## H3AlO3 (P212121), -2% biaxial strain in the (001) plane
GGA-PBE results
cell length a: 5.014 Å
b lattice parameter: 5.053 Å
unit-cell parameter c: 7.319 Å
calculated density: 2.794 g/cm³
average nearest-neighbour interatomic distance: 1.126 Å
shortest H–neighbor distance in the first coordination shell: 0.989 Å
measured: H3AlO3 (P212121): a = 5.063 Å (neutron diffraction, on the paper's own axes); unstrained H3AlO3 (gibbsite, P21/c): density = 2.42 g/cm³ (X-ray density)

## ZrCu (Cm), -1% biaxial strain in the (010) plane
GGA-PBEsol results
cell length a: 6.335 Å
b lattice parameter: 8.238 Å
unit-cell parameter c: 5.330 Å
calculated density: 7.687 g/cm³
average nearest-neighbour interatomic distance: 2.622 Å
shortest Zr–neighbor distance in the first coordination shell: 2.692 Å
measured: unstrained ZrCu (amorphous, metallic glass): density = 7.33 g/cm³

## W2SSe3 (Pmn21)
r2SCAN+D3(BJ) results
cell length a: 3.266 Å
b lattice parameter: 12.96 Å
unit-cell parameter c: 5.650 Å
calculated density: 8.841 g/cm³
average nearest-neighbour interatomic distance: 2.487 Å

## Pt3Pb2TeS (R3m)
GGA-PBE results
remark: doubtful
cell length a: 6.310 Å
unit-cell parameter c: 14.51 Å
shortest Te–neighbor distance in the first coordination shell: 2.600 Å
longest Te bond length in the first coordination shell: 2.600 Å

## bismuth nickelate (R3c)
GGA-PBE results
cell length a: 5.507 Å
unit-cell parameter c: 13.41 Å
calculated density: 8.930 g/cm³
average nearest-neighbour interatomic distance: 2.048 Å

## MoV$_{2}$WO$_{10}$ (P-4)
r²SCAN results
cell length a: 6.606 Å
unit-cell parameter c: 4.275 Å
calculated density: 4.822 g/cm³
average nearest-neighbour interatomic distance: 1.730 Å
shortest O–neighbor distance in the first coordination shell: 1.613 Å
longest O bond length in the first coordination shell: 1.960 Å

## Al$_{8}$NiTiPt$_{2}$Co$_{4}$ (Imm2), +2% biaxial strain in the (001) plane
GGA-PBE results
cell length a: 6.692 Å
b lattice parameter: 8.134 Å
unit-cell parameter c: 7.882 Å
calculated density: 7.340 g/cm³
average nearest-neighbour interatomic distance: 2.510 Å
shortest Ni–neighbor distance in the first coordination shell: 2.422 Å

## NbTaHf$_{2}$N$_{4}$ (P2/m), at 8 GPa
GGA-PBE results
cell length a: 5.442 Å
b lattice parameter: 3.146 Å
unit-cell parameter c: 5.435 Å
calculated density: 13.01 g/cm³
average nearest-neighbour interatomic distance: 2.215 Å
⟨d$_{NN}$⟩ (Hf site, 6-fold coordination): 2.221 Å

## Al$_{2}$SeS (Pmn2$_{1}$), -1% uniaxial strain along [001]
GGA-PBE results
cell length a: 3.748 Å
b lattice parameter: 5.861 Å
unit-cell parameter c: 9.272 Å
calculated density: 2.690 g/cm³
average nearest-neighbour interatomic distance: 2.353 Å
shortest Se–neighbor distance in the first coordination shell: 2.435 Å

## Ni$_{4}$Li$_{3}$NaO$_{8}$ (C2/m)
PBE+U results
cell length a: 10.11 Å
b lattice parameter: 5.866 Å
unit-cell parameter c: 5.928 Å
lattice angle β of the conventional cell: 125.1 degrees

## Pd2Si (P63/mmc)
r²SCAN results
cell length a: 4.163 Å
unit-cell parameter c: 5.659 Å
calculated density: 9.423 g/cm³
average nearest-neighbour interatomic distance: 2.532 Å
measured: Pd2Si (P-62m): density = 9.59 g/cm³

## Ge$_{2}$Si$_{3}$ (C2/m), -2.4% biaxial strain in the (001) plane
GGA-PBEsol results
cell length a: 19.84 Å
b lattice parameter: 3.820 Å
unit-cell parameter c: 5.620 Å
calculated density: 3.714 g/cm³
average nearest-neighbour interatomic distance: 2.349 Å
shortest Si–neighbor distance in the first coordination shell: 2.325 Å

## Fe$_{7}$O$_{8}$ (R-3m), -3% uniaxial strain along [0001]
GGA-PBEsol results
cell length a: 5.916 Å
unit-cell parameter c: 14.53 Å
calculated density: 5.872 g/cm³
longest Fe bond length in the first coordination shell: 2.106 Å
mean lateral strain ε$_{lat}$: 1.242 %

## Sn$_{6}$Co$_{4}$Fe$_{2}$Tm (Immm)
GGA-PBE results
cell length a: 5.471 Å
b lattice parameter: 8.725 Å
unit-cell parameter c: 9.192 Å

## Zn$_{5}$VNd (Pnma)
GGA-PBE results
cell length a: 8.451 Å
b lattice parameter: 5.293 Å
unit-cell parameter c: 10.87 Å

## BiSnSbS$_{4}$ (I-4m2), at 1 GPa
GGA-PBE results
cell length a: 5.637 Å
unit-cell parameter c: 11.19 Å
calculated density: 5.396 g/cm³
average nearest-neighbour interatomic distance: 2.770 Å
shortest S–neighbor distance in the first coordination shell: 2.715 Å
longest S bond length in the first coordination shell: 2.880 Å

## CaPb2 (P63/mmc), -3% biaxial strain in the (0001) plane
r²SCAN results
cell length a: 5.305 Å
unit-cell parameter c: 8.074 Å
calculated density: 7.669 g/cm³
average nearest-neighbour interatomic distance: 3.263 Å
shortest Ca–neighbor distance in the first coordination shell: 3.471 Å
longest Ca bond length in the first coordination shell: 4.037 Å

## potassium tungstate (C2/m)
GGA-PBEsol results
cell length a: 12.32 Å
b lattice parameter: 6.101 Å
unit-cell parameter c: 7.519 Å
calculated density: 4.262 g/cm³
average nearest-neighbour interatomic distance: 2.034 Å
lattice angle β of the conventional cell: 116.0 degrees
measured: a = 12.39, b = 6.105, c = 7.56 Å (crystal structure determination, on the paper's own axes), density = 4.208 g/cm³ (monoclinic)

## In2GaAlO6 (Cm), -2% uniaxial strain along [010]
GGA-PBEsol results
cell length a: 12.24 Å
b lattice parameter: 3.064 Å
unit-cell parameter c: 6.411 Å
calculated density: 6.076 g/cm³
average nearest-neighbour interatomic distance: 1.928 Å
shortest In–neighbor distance in the first coordination shell: 1.992 Å

## Mo$_{2}$WTa$_{3}$ (Amm2), -1.5% uniaxial strain along [010]
r²SCAN results
cell length a: 3.215 Å
b lattice parameter: 4.569 Å
unit-cell parameter c: 13.60 Å
calculated density: 15.27 g/cm³
average nearest-neighbour interatomic distance: 2.742 Å
shortest W–neighbor distance in the first coordination shell: 2.713 Å

## Mo$_{2}$W$_{3}$Si$_{10}$ (C2/m)
GGA-PBEsol results
cell length a: 8.449 Å
b lattice parameter: 3.199 Å
unit-cell parameter c: 15.00 Å
calculated density: 8.498 g/cm³
average nearest-neighbour interatomic distance: 2.590 Å
lattice angle β of the conventional cell: 99.16 degrees

## Ti$_{8}$CN$_{3}$ (P2/m), at 6 GPa
r²SCAN results
cell length a: 4.921 Å
b lattice parameter: 3.030 Å
unit-cell parameter c: 9.814 Å
calculated density: 4.960 g/cm³
average nearest-neighbour interatomic distance: 2.058 Å
shortest Ti–neighbor distance in the first coordination shell: 2.053 Å

## NiPdGe (P6$_{3}$/mmc)
GGA-PBEsol results
cell length a: 4.187 Å
unit-cell parameter c: 5.239 Å
calculated density: 9.926 g/cm³
average nearest-neighbour interatomic distance: 2.485 Å
measured: NiPdGe (PbFCl type, P4/nmm): density = 9.74 g/cm³ (X-ray density, X-ray diffraction)

## Al$_{2}$CoNb (P4/mmm)
GGA-PBEsol results
cell length a: 3.839 Å
unit-cell parameter c: 3.824 Å
calculated density: 6.064 g/cm³
average nearest-neighbour interatomic distance: 2.709 Å
shortest Al–neighbor distance in the first coordination shell: 2.709 Å
longest Al bond length in the first coordination shell: 2.714 Å